First-principles data

| Compound | Symmetry | Case | experimental value | Method | Remark | Result |
|---|---|---|---|---|---|---|
| ScO2 | P-1, no. 2 | - | - | MACE-MPA-0 (machine-learned potential) | without LO-TO splitting | maximum zone-center phonon frequency (no LO-TO splitting) 1008 cm⁻¹ |
| CaMo2O5 | Pmmn, no. 59 | at the lattice parameters of CaV2O5 | - | SOGGA | - | DOS within ~0.4 eV of EF 0.556 states/eV per atom |
| Te2SeSO8 | Cm | - | - | DFT-PBEsol | - | mean atomic volume 15 Å³ per atom |
| BaAlGaSe4 | Ama2, no. 40 | uniaxial strain ∥ [001]: +3% | - | DFT-HSE06 | - | calculated band gap 3.3 eV |
| BaPtWO6 | P312 | - | - | r2SCAN+rVV10 | - | ΔHf -2.0 eV atom⁻¹ |
| PdNi3Si4 | Amm2 | +1% biaxial strain in the (100) plane | - | DFT-HSE06 | - | calculated band gap 0.0 eV |
| ilmenite ZnSnO3 | - | - | optical gap 3.7 eV (at an unstated temperature, by optical absorption) | GW (G0W0 from HSE06) | - | calculated band gap 3.9 eV |
| Mg4SSeTe2 | Cm, no. 8 | - | - | DFT-r2SCAN | - | calculated band gap 2.2 eV |
| CsMgAuSe2 | P2/c, no. 13 | - | - | SevenNet-l3i5 (machine-learned potential) | - | lowest ω_opt(Γ) (< 0 if imaginary) 17.56 cm⁻¹ |
| 1T-ZrTe2 | P-3m1 | +3% uniaxial strain along [11-20] | - | r2SCAN+D3(BJ) | - | mean lateral strain ε_lat -0.647 % |
| HgSnSbBi | R3m, no. 160 | - | - | DFT-HSE06 | - | calculated band gap 0.0 eV |
| GaAl2AsBi2 | P3m1, no. 156 | - | - | DFT-PBEsol | - | elastic stiffness c44 20.05 GPa; Poisson's ratio (Voigt–Reuss–Hill average) 0.284; polycrystalline longitudinal sound velocity 3.706 km/s; transverse elastic wave velocity in the polycrystal 2.036 km/s; Debye temperature from elastic constants 220.6 K |